Computed values

Q: What does WC give for HfSiC2 [P3m1] (-3% biaxial strain in the (0001) plane) (remark: doubtful)?
A: The hole mass (harmonic mean over directions) is 1.472 m_e.

Experimentally, MgCl2 (R-3m) at ambient pressure has a volume of 21.88 Å³/atom (diffraction).
Q: What does r2SCAN+rVV10 give for alpha-MgCl2 [R-3m] (at 1 GPa)?
A: The volume is 21 Å³ per atom.

Task: estimate the PBEsol result for AgGaOS [Pmm2] (-2.4% biaxial strain in the (010) plane).
Answer: volume 16 Å³ per atom

Task: estimate the r2SCAN+rVV10 result for Mn2CoPd [P4/mmm] (+2% uniaxial strain along [001]).
Answer: density of states within about 0.2 eV of the Fermi level 0.333 states/eV per atom, mean Fermi velocity 5.260 10⁵ m/s, spin polarisation near the Fermi level 38.36 % and largest spin moment on one atom 3.680 μB

Task: estimate the PBE result for ScGaAl$_2$O$_6$ [R3, No. 146].
Answer: calculated band gap 4.8 eV

Task: estimate the MACE-MPA-0 (machine-learned potential) result for Ag$_2$AlBZrO$_6$ [R3m, No. 160].
Answer: formation energy -2.1 eV per atom

Q: What does PBEsol give for MnFeSn$_4$ [I422, No. 97]?
A: The net magnetic moment is 0.7 μB per atom.

Task: estimate the LDA result for TaW3S8 [Pmm2] (-3% biaxial strain in the (010) plane).
Answer: density of states within about 0.4 eV of the Fermi level 0.273 states/eV per atom

Task: estimate the PBE+D3(BJ) result for InGaS2 [P63mc].
Answer: hole mass (harmonic mean over directions) 0.308 m_e

Task: estimate the PET-OMat-S (machine-learned potential) result for CrTaC2 [P4/mmm].
Answer: formation energy -0.2 eV per atom

Q: What does LDA give for Ga$_2$Al$_2$N$_3$Sb [Pm, No. 6]?
A: The density of states within about 0.2 eV of the Fermi level is 0.167 states/eV per atom.

Task: estimate the GW (G₀W₀@PBEsol) result for LiC [Immm, No. 71] ((100) in-plane biaxial strain of -2.25%).
Answer: calculated smallest direct gap 5.549 eV

Q: What does PBE give for CdZn7Te8 [R3m] (+1% biaxial strain in the (0001) plane)?
A: The strain normal to the (0001) plane is -0.580 %.

Q: What does PBEsol give for MgZnBi$_4$O$_{12}$ [Pm, No. 6] ((001) in-plane biaxial strain of +1.6%)?
A: The lattice constant a is 5.430 Å, the lattice constant b is 7.979 Å, the lattice constant c is 5.660 Å, the density is 7.568 g/cm³, the mean distance to the nearest neighbour is 2.092 Å and the shortest distance from Bi to its first shell of neighbours is 2.075 Å.

Task: estimate the PET-OMat-S (machine-learned potential) result for Ta5W2C7 [R-3m].
Answer: volume 11 Å³ per atom

Task: estimate the PBE result for Ta$_2$Nb$_3$C$_5$ [R-3m, No. 166] ((0001) in-plane biaxial strain of +0.5%).
Answer: lattice constant a 3.183 Å, lattice constant c 38.67 Å, density 10.29 g/cm³, mean distance to the nearest neighbour 2.238 Å, shortest distance from Nb to its first shell of neighbours 2.240 Å and longest distance from Nb to its first shell of neighbours 2.260 Å

Experimentally, unstrained SiC (P3m1) has a volume of 10.34 Å³/atom (diffraction).
Task: estimate the r2SCAN result for 33R-SiC (uniaxial strain ε = -1.6% along [0001]).
Answer: volume 10 Å³ per atom

Task: estimate the HSE06+D3(BJ) result for tetragonal CsPbI$_3$.
Answer: calculated smallest direct gap 2.125 eV

Task: estimate the PBEsol result for SiSn [Imm2, No. 44] (uniaxial strain ε = -1% along [100]).
Answer: volume 27 Å³ per atom

Task: estimate the LDA result for HfSiTe [P4/nmm, No. 129] (under uniaxial strain of +3% in the [110] direction, other dimensions fixed).
Answer: density of states within about 0.2 eV of the Fermi level 0.176 states/eV per atom

Q: What does PBEsol give for LuSe [F-43m, No. 216]?
A: The density is 7.207 g/cm³, the mean distance to the nearest neighbour is 2.669 Å, the lattice constant a is 6.163 Å and the shortest distance from Lu to another atom is 2.669 Å.

Q: What does r2SCAN give for TiWAl$_4$ [Amm2, No. 38]?
A: The density of states within about 0.2 eV of the Fermi level is 0.570 states/eV per atom.

Task: estimate the r2SCAN result for HfWN2 [P-6m2].
Answer: formation energy -1.0 eV per atom

Q: What does PBEsol give for Ga$_5$AlN$_4$As$_2$ [P3m1, No. 156]?
A: The shear modulus (Hill average) is 55.54 GPa, the Young's modulus (Hill average) is 143.6 GPa, the elastic constant C11 is 189.4 GPa, the elastic constant C12 is 61.88 GPa, the elastic constant C13 is 76.82 GPa and the elastic constant C33 is 236.2 GPa.